Computed values

Calculations on TaW₄Ru₃ (P4/mmm, no. 123) with PW91 yield a density of states within about 0.2 eV of the Fermi level of 0.918 states/eV per atom.
Experimentally, unstrained MnPtSn (cubic half-Heusler, F-43m) has an ordered moment of 3.52 μB (for Mn, 2 K, powder neutron diffraction). With PBEsol, we obtain for half-Heusler MnPtSn (ε_biax = +2% in the (111) plane) a density of states within about 0.2 eV of the Fermi level of 0.624 states/eV per atom, a mean Fermi velocity of 5.051 10⁵ m/s, a spin polarisation near the Fermi level of -21.72 %, a largest spin moment on one atom of 3.661 μB, an energy relative to the unstrained cell of 6.178 meV/atom and a mean in-plane stress, positive in tension of 2.760 GPa.
Calculations on a two-dimensional crystal of Re₂S₃Se (constrained to the W₂S₃Se lattice) with PBEsol yield a density of states within about 0.2 eV of the Fermi level of 0.321 states/eV per atom.
Calculations on L11 PtAg with TPSS yield a density of states within about 0.2 eV of the Fermi level of 0.405 states/eV per atom, a mean Fermi velocity of 8.372 10⁵ m/s and an energy relative to the P63/mmc structure of -9.68 meV/atom.